DFT results

PET-OMat-S (machine-learned potential) predicts that N6 Nb4 V1 Zr1 (R3) (remark: without LO-TO splitting) has an ω_max(Γ) of 651 cm-1.
rVV10 predicts that As1 Cl1 Se1 (P3m1) ((0001) in-plane biaxial strain of -1.5%) has a minimum optical phonon frequency ω_min at the Γ point (imaginary modes negative) of 103.5 cm-1.
PBEsol predicts that wurtzite ZnTe (P6₃mc) has a calculated minimum direct energy gap of 1.285 eV. In experiments on ZnTe (P63mc), the band gap is 2.3 eV (nanostructure, micro-photoluminescence of single nanowires at room temperature).
r2SCAN gives As1 Cd1 P1 (I2₁2₁2₁) a Debye temperature derived from elastic moduli of 257.6 K.
LDA gives ordered AlSb₀.₅As₀.₅ (P4/mmm) (remark: doubtful: the cell and its end members may not have kept one structure) an excess enthalpy over a mechanical mixture of Fm-3m AlAs and Fm-3m AlSb of 67.52 meV/atom.
PBEsol gives Cl6 Li1 Na2 Rh1 (R3) (-0.8% axial strain in the [0001] direction) a V/N of 23.4 Å^3/atom.
PBEsol gives Al3 Ir4 Mo1 (P4/mmm) (remark: without LO-TO splitting) an ω_max(Γ) of 372 cm-1.
HISS predicts that Cu1 Ru1 Zr4 (Cmmm) ((100) in-plane biaxial strain of +0.5%) has a V/N of 19.3 Å^3/atom.
r2SCAN gives Ag1 Si1 Sr1 (P6₃/mmc) a theoretical density of 4.898 g/cc, a mean NN distance of 2.808 angstrom, an a-axis length of 4.334 angstrom, a unit-cell edge length c of 9.317 angstrom and a mean distance d_avg of the 3 nearest atoms from the Ag site of 2.502 angstrom.
PET-MAD-S 1.6 (machine-learned potential) predicts that B1 In1 N2 (P-4m2) has a modulus of rigidity (Hill average) of 100.6 GPa, an E_Hill of 262.0 GPa, a C11 of 386.7 GPa, a C12 of 72.41 GPa, a C13 of 164.7 GPa and a C33 of 445.5 GPa.
r2SCAN predicts that Be2HF3 (C2) has a harmonic mean of the directional hole effective masses of 1.956 m₀, a frequency of the highest optical mode at Γ in the computed cell of 2008 cm-1 and an excess enthalpy over a mechanical mixture of I-42d BeH₂ and I-42d BeF₂ of 28.69 meV/atom.
WC predicts that Ag1 Au1 Ca1 Pd1 (I-4m2) has a calculated energy gap of 0.00 eV.
PET-OMat-S (machine-learned potential) gives Fe1 N4 (P-1) ((001) in-plane biaxial strain of -3%) a V/N of 7.1 Å^3/atom.
PET-OMat-S (machine-learned potential) predicts that Mo3RhAl4 (Cmmm) has a ΔEf of -0.30 eV/atom.
r2SCAN+rVV10 gives ordered K₀.₅Na₀.₅AgTe (P-3m1) a calculated minimum direct energy gap of 0.889 eV.
MACE-MPA-0 (machine-learned potential) gives Cs2PbS2O8 (R-3m) a V/N of 17.8 Å^3/atom.
optB88-vdW gives Pb1 Se2 (I4/mcm) (-1.5% axial strain in the [100] direction) a minimum optical phonon frequency ω_min at the Γ point (imaginary modes negative) of -29.52 cm-1.
r2SCAN predicts that Li6S2Se (I4/mmm) has a harmonic mean of the directional hole effective masses of 0.748 m₀.
r2SCAN predicts that Mg1 O3 Sn1 (C2/m) has a theoretical density of 5.380 g/cc, a mean NN distance of 2.001 angstrom, an a-axis length of 11.44 angstrom, a cell length b of 3.174 angstrom, a unit-cell edge length c of 6.815 angstrom and a conventional-cell β of 107.5 °.
MACE-MPA-0 (machine-learned potential) predicts that Al1 Lu1 O1 Y2 (P4/mmm) has a ΔEf of -1.42 eV/atom.
r2SCAN predicts that Cd2 Mg2 Se1 Te5 Zn2 (C2) has a mean nearest-neighbour (NN) distance of selenium for a coordination number of 4 of 2.568 angstrom and a mean nearest-neighbour (NN) distance of tellurium for a coordination number of 4 of 2.763 angstrom.
PBEsol gives Ge3 Pd1 Sr1 (I4mm) (at 5 GPa) (remark: without LO-TO splitting) an ω_max(Γ) of 245 cm-1.
r2SCAN predicts that Ag1 Cd1 Cu1 Ge1 S4 (I-4) has a CBM effective mass of 0.14 m₀.
HSE06 predicts that Ir2CuTa (Fm-3m) has an isotropic Poisson ratio (VRH) of 0.339.